Computed values

Formula & Symmetry & Case & Functional & Remark & Result & experiment \\
\hline
tetragonal Cs$_{2}$KMoBrF$_{5}$ & I4mm & -1.5% biaxial strain parallel to (001) & HSE & - & magnetic moment per atom 0.3 μB/atom & - \\
rhombohedral InGa$_{2}$Al$_{2}$P$_{5}$ & R3m & - & r²SCAN & - & ΔH$_{f}$ -0.6 eV/atom & - \\
tetragonal Cs$_{2}$SeI$_{4}$ & I4/mmm & - & CHGNet 0.3.0+D3(BJ) (machine-learned potential) & - & volume per atom 50 Å^3/atom & - \\
B11 TiAg & - & uniaxial [110] strain of +1.6% & GGA-PBEsol & - & volume per atom 17 Å^3/atom & unstrained TiAg (P4/mmm): volume = 17.17 Å³/atom (diffraction) \\
cubic TiTe$_{2}$ & Fd$\bar{3}$m & - & LDA (VWN) & - & electronic density of states near the Fermi level (within about 0.4 eV) 0.574 states/eV per atom & - \\
BeIn2SnAs2P2 & C2 & at 1 GPa & PET-OMat-S (machine-learned potential) & without LO-TO splitting & highest phonon wavenumber at q = 0 (without LO–TO splitting) 534 cm^-1 & - \\
orthorhombic PdCu$_{3}$ & Cmcm & - & GGA-PBEsol & - & ΔH$_{f}$ -0.1 eV/atom & - \\
rhombohedral Nb$_{5}$Ta$_{2}$ & R$\bar{3}$m & - & PET-OMAD-S (machine-learned potential) & - & C$_{44}$ 23.93 GPa; Poisson's ratio (Voigt–Reuss–Hill average) 0.437; aggregate compressional wave velocity V$_{P}$ 4.032 km s⁻¹; isotropic aggregate V$_{S}$ 1.352 km s⁻¹; elastic-constant Debye temperature T$_{D}$ 176.2 K & - \\
trigonal TiMo$_{2}$SiC$_{4}$ & P3m1 & - & LDA+SOC & doubtful: it includes the strain energy of another functional's geometry & ΔH$_{f}$ 0.2 eV/atom & - \\
tetragonal KLi$_{2}$AsS$_{4}$ & I$\bar{4}$2m & - & r²SCAN & - & cell length a 6.593 angstrom; c 8.253 angstrom; density 2.372 g/cc; mean NN distance 2.384 angstrom & - \\
monoclinic HfSnSe$_{3}$S & Cm & - & PBEsol0 & - & calculated energy gap 1.8 eV & - \\
orthorhombic CsYZnSe$_{3}$ & Cmcm & - & PET-OMAD-S (machine-learned potential) & - & isotropic average of the lattice thermal conductivity tensor at 300 K 1.204 W m⁻¹ K⁻¹; isotropic average of the lattice thermal conductivity tensor at 300 K in the absence of isotopic disorder 1.214 W m⁻¹ K⁻¹ & - \\
trigonal MnCdZnO$_{3}$ & P$\bar{3}$m1 & fixed MgCdZnO$_{3}$ cell & r²SCAN & without LO-TO splitting & highest phonon wavenumber at q = 0 (without LO–TO splitting) 536 cm^-1 & - \\
orthorhombic ordered Si$_{0.5}$Ge$_{0.5}$ & Pmma & - & GGA-PBEsol & - & incompressibility 81 GPa & - \\
trigonal LaMgAg$_{2}$In$_{2}$ & P$\bar{3}$m1 & - & SG4 & - & ΔH$_{f}$ -0.3 eV/atom & - \\
IrO2 & P42/mnm & -2% uniaxial strain along [110] & r²SCAN & - & volume per atom 10 Å^3/atom & unstrained IrO2 (P42/mnm): volume = 10.68 Å³/atom (diffraction) \\
Ga2Al2N3As & Cmm2 & - & GGA-PBEsol & - & incompressibility 141 GPa & - \\
tetragonal TaRhRu$_{2}$ & I$\bar{4}$m2 & fixed TaRhCu$_{2}$ cell & PBEsol+DMFT & - & largest lasting magnetic moment of any d shell in the paramagnetic regime 0.109 μ_B; largest instantaneous d-shell magnetic moment 1.529 μ_B; quasiparticle mass enhancement 1.136 & - \\
trigonal PtSeTe & P$\bar{3}$m1 & uniaxial [1$\bar{1}$00] strain of -0.75% & BEEF-vdW & - & electronic density of states near the Fermi level (within about 0.2 eV) 0.400 states/eV per atom; strain energy per atom 0.375 meV per atom; uniaxial stress (+ tensile, − compressive) -0.693 GPa & - \\
orthorhombic KRbZnSe$_{2}$ & Ima2 & - & MACE-MPA-0+D3(BJ) (machine-learned potential) & - & ΔH$_{f}$ -1.1 eV/atom & - \\
LaY3O & P4/mmm & - & GGA-PBEsol & - & incompressibility 63 GPa & - \\
3R-MoSe$_{2}$ & - & - & LDA & - & volume per atom 20 Å^3/atom & - \\
orthorhombic SiCN$_{2}$ & Pmn2$_{1}$ & +1% biaxial strain parallel to (001) & GGA-PBEsol & - & volume per atom 9 Å^3/atom & - \\
monoclinic SbTe$_{2}$ & C2/m & - & r2SCAN+D3(BJ) & without LO-TO splitting & highest phonon wavenumber at q = 0 (without LO–TO splitting) 179 cm^-1 & - \\